DFT results

Within PET-OMat-S (machine-learned potential), CsRbSe (P4/nmm) (3 + 3 superlattice) is found to have a volume of 48.0 A^3/atom. An atomically thin sheet of WSe$_{2}$ (bilayer, 180° twist, Se on top of W) was studied in rev-vdW-DF2, where its ionization potential equals 5.25 eV. Within PBEsol, PdZrSi$_{2}$ (Pmn2$_{1}$, No. 31) is found to have a ΔH$_{f}$ of -0.74 eV atom⁻¹. Within PBE, Cu$_{2}$NiCo (P2/c, No. 13) ((2,2) superlattice) is found to have a volume of 11.4 A^3/atom. CuRbS$_{2}$ (Cmcm, No. 63) was studied in PBEsol, where its theoretical energy band gap equals 0.84 eV. alpha-FeSO$_{4}$ was studied in PBEsol, where its net magnetic moment μ equals 0.67 μB/atom. SnRbCsCl$_{6}$ (F$\bar{4}$3m, No. 216) ((1,1) superlattice) was studied in PET-OMat-S (machine-learned potential), where its ΔH$_{f}$ equals -1.70 eV atom⁻¹. Within PBE, GaAs is found to have a Voigt–Reuss–Hill shear modulus of 40.58 GPa, a VRH Young's modulus of 99.63 GPa, a second-order elastic constant C$_{11}$ of 99.35 GPa, a second-order elastic constant C$_{12}$ of 41.68 GPa, a second-order elastic constant C$_{44}$ of 51.03 GPa and a polycrystalline Poisson's ratio ν (Hill average) of 0.227. Experiment gives it a shear modulus of 46.6 GPa, a Young's modulus of 116 GPa, a C11 of 118.1 GPa, a C12 of 53.72 GPa (β-ZnS type, single crystal, 298 K), a C44 of 59.4 GPa (zincblende, single crystal, pure) and a Poisson's ratio of 0.24. Within PBEsol, IrCo (P$\bar{6}$m2, No. 187) ((3,3) superlattice) is found to have a crystal density of 16.63 g/cm3, a ⟨d$_{NN}$⟩ of 2.509 Å, a unit-cell parameter a of 2.648 Å, a unit-cell parameter c of 12.39 Å, an average distance d$_{avg}$ from Co to the 12 nearest atoms of 2.561 Å and an average distance d$_{avg}$ from Ir to the 12 nearest atoms of 2.658 Å. Within PBEsol, PtK$_{2}$S$_{2}$ (Immm, No. 71) (remark: doubtful: it includes the strain energy of another functional's geometry) is found to have a ΔH$_{f}$ of -0.97 eV atom⁻¹. IrCo$_{3}$ (P6$_{3}$/mmc, No. 194) was studied in PBE, where its volume equals 11.8 A^3/atom. A sheet of GeC was studied in HSE06, where its electron affinity χ equals 2.38 eV. Al$_{2}$YLaO$_{6}$ (R$\bar{3}$, No. 148) ((2,2) superlattice) was studied in PBEsol, where its volume equals 10.4 A^3/atom.